Calculated properties

compound, space group, case, functional, remark, formation energy per atom [eV/atom], measured
K2ThF6, P-62m, -, SevenNet-0 (machine-learned potential), -, -3.60, -
Ti3Nb2Al3, P63/mcm, -, GGA-PBE, doubtful: it includes the strain energy of another functional's geometry, -0.23, -
HfNbCN, P3m1, -, PET-OMat-S (machine-learned potential), -, -1.07, -
Tm2Cu9Mn3P7, Pm, -, GGA-PBE, -, -0.44, -
HfWN2, C2/m, -, PW91, doubtful: it includes the strain energy of another functional's geometry, -0.82, -
ZnCdAsCl, P-6m2, -, PET-OMAD-S (machine-learned potential), -, -0.24, -
tetragonal Nb4N3, -, -, MACE-MPA-0 (machine-learned potential), -, -0.96, -
K2TeI6, Fm-3m, -, MACE-MPA-0 (machine-learned potential), -, -0.90, -
WTeMo2O12, Imm2, -, LDA, -, -2.04, -
K2EuIn7, Cmcm, -, PBE+U, -, -0.26, -
Si2CGe, Pmn21, -, LDA, -, 0.16, -
MnZnTe2, R3m, -, GGA-PBEsol, not the ground state, -0.13, -
LiMnO2 (lithium manganese dioxide), Fddd, -, PBE+U, -, -2.17, "LiMnO2 (Pmmn): formation enthalpy -839.4 kJ/mol (powder, 300 K)"
BiSbS3, Cm, -, PET-OMAD-S (machine-learned potential), doubtful: it includes the strain energy of another functional's geometry, -0.28, -
Pb2ZrHfO6, Cm, -, GGA-PBE, -, -2.55, -
Pb2ZrTiO6, P4mm, -, GGA-PBEsol, -, -2.44, -
RhPtAl2, P4/mmm, -, GGA-PBE, -, -1.00, -
Zr2NbV2Re, C2/m, -, optB86b-vdW, doubtful: it includes the strain energy of another functional's geometry, -0.17, -
GeSnN2, R-3m, -, GGA-PBE, -, 0.62, -
InScB2S6, R-3, -, revTPSS, -, -0.76, -
GaB2N2P, Imm2, -, PET-OMAD-S (machine-learned potential), doubtful: it relaxed to a cell whose proportions differ from the given one's by over 8%, -0.63, -
CdHgSnTe4, I-4, -, GGA-PBEsol, -, -0.18, -
InGaTe2, I222, -, SevenNet-l3i5 (machine-learned potential), -, -0.26, -
Be2PI, P3m1, -, LDA, -, -0.24, -
Cu2PbSnS5, P3m1, -, rSCAN, doubtful: it includes the strain energy of another functional's geometry, -0.25, -
BiSb3SeTe5, R3m, -, PBE+D3(BJ), -, -0.17, -
AlBP2, P-4m2, -, PET-MAD-S 1.6 (machine-learned potential), -, -0.33, -
cubic perovskite potassium bismuthate, -, -, rSCAN, -, -1.25, -
MgZn3Se4, Pm-3m, -, SevenNet-0 (machine-learned potential), -, -0.61, -
Nb2Se5, Pmm2, -, GGA-PBEsol, -, -0.38, -
VPt2S3Se3, P3m1, -, r²SCAN, doubtful: it includes the strain energy of another functional's geometry, -0.56, -
M'-yttrium orthotantalate, P2/c, initial space group Pc, r²SCAN, doubtful: it includes the strain energy of another functional's geometry, -3.57, "formation enthalpy -2067 kJ/mol (M' monoclinic, powder, 298 K, oxide melt solution calorimetry with literature oxide enthalpies)"